How well do first-principles methods describe Rb2UF6 (Cmcm)?

### Volume
| source | value | notes |
|---|---|---|
| r2SCAN | 17.66 Å³/atom | calculated |
| r²SCAN+U | 17.69 Å³/atom | calculated |
| expt. | 17.70 Å³/atom | diffraction |